Computed values

| compound | space group | case | method | result | expt. |
|---|---|---|---|---|---|
| CaNi₄Sn₂ | I4/mcm, #140 | - | r2SCAN meta-GGA | cell length a 7.648 Å; lattice constant c 7.779 Å; density ρ 7.478 g/cm³; mean nearest-neighbour (NN) spacing 2.589 Å; shortest interatomic contact 2.505 Å | - |
| Hf3ZrTaS10 | P3m1 | Nb substituting for Hf (site 2 of 3), 1 in 9 | rVV10 | cell length a 3.607 Å; lattice constant c 29.30 Å; average distance from the dopant site to its 6 nearest neighbors 2.526 Å; change in average atomic volume -0.972 % | - |
| cubic Laves phase YbIr₂ | - | - | r2SCAN meta-GGA | cell length a 7.472 Å | a = 7.477 Å (powder X-ray diffraction) |
| FeCo₄Pt | P6/mmm, #191 | - | DFT (PBEsol) | cell length a 3.986 Å; lattice constant c 5.025 Å; density ρ 11.69 g/cm³; mean nearest-neighbour (NN) spacing 2.372 Å; shortest interatomic contact 2.301 Å | - |